Calculated properties

We ran DFT (PBE) on Li<sub>2</sub>BaSnS<sub>4</sub> (I-42m, tetragonal) and found that its computed electronic band gap is 2.42 eV. Experiment gives Li2BaSnS4 (I-42m) a band gap of 3.07 eV (powder).
We ran HSE06 hybrid DFT on cubic perovskite caesium calcium fluoride and found that its computed electronic band gap is 9.12 eV.
When LiInS<sub>2</sub> (lithium indium disulfide) (Cm, monoclinic) is calculated with r²SCANh, the computed electronic band gap is 2.61 eV. When LiInS2 (Pna21) is measured, the band gap is 3.57 eV (298 K).
When pyrochlore Lu2V2O7 (Fd-3m) is calculated with PBE0, the computed electronic band gap is 2.84 eV.